Computed values

| formula | symmetry | case | expt. | method | remark | result |
|---|---|---|---|---|---|---|
| rhombohedral Pd3O8 | R-3 | - | - | PBEsol | - | density of states within about 0.4 eV of the Fermi level 0.516 states/eV per atom |
| trigonal WTiS2Se2 | P-3m1 | - | - | rVV10 | - | density of states within about 0.4 eV of the Fermi level 0.306 states/eV per atom; shear modulus (Hill average) 25.25 GPa; Young's modulus (Hill average) 64.77 GPa; elastic constant C11 159.1 GPa; elastic constant C12 49.60 GPa; elastic constant C13 11.87 GPa |
| rhombohedral Pd7Mn | R-3m | - | - | r²SCAN | - | density of states within about 0.4 eV of the Fermi level 1.121 states/eV per atom; spin polarisation near the Fermi level -12.35 %; largest spin moment on one atom 4.381 μB |
| orthorhombic Ru6Ti5 | Immm | under biaxial strain of +1% in the (100) plane | - | r²SCAN | - | density of states within about 0.4 eV of the Fermi level 0.661 states/eV per atom; energy relative to the unstrained cell 2.483 meV/atom; mean in-plane stress, positive in tension 3.029 GPa |
| L10 FePt | - | - | ordered moment 2.8 μB (for Fe, by neutron diffraction, on a bulk sample) | LDA+SOC | not the ground state | density of states within about 0.4 eV of the Fermi level 1.312 states/eV per atom; largest spin moment on one atom 2.594 μB; largest orbital moment on one atom, in size 0.066 μB |
| FeWP2 | P63/mmc | - | - | r²SCAN | doubtful: the average over energy may be far from the value at the Fermi level itself, and can even change the other way | density of states within about 0.4 eV of the Fermi level 0.675 states/eV per atom |
| tetragonal Cd4Rh2Mn | P4/mmm | - | - | PBEsol | - | density of states within about 0.4 eV of the Fermi level 0.543 states/eV per atom; shear modulus (Hill average) 30.11 GPa; Young's modulus (Hill average) 82.90 GPa; elastic constant C11 166.0 GPa; elastic constant C12 61.53 GPa; elastic constant C13 106.7 GPa |
| cubic Fe15Mn | Pm-3m | - | - | LAK | - | density of states within about 0.4 eV of the Fermi level 0.665 states/eV per atom; spin polarisation near the Fermi level -65.71 %; largest spin moment on one atom 3.528 μB |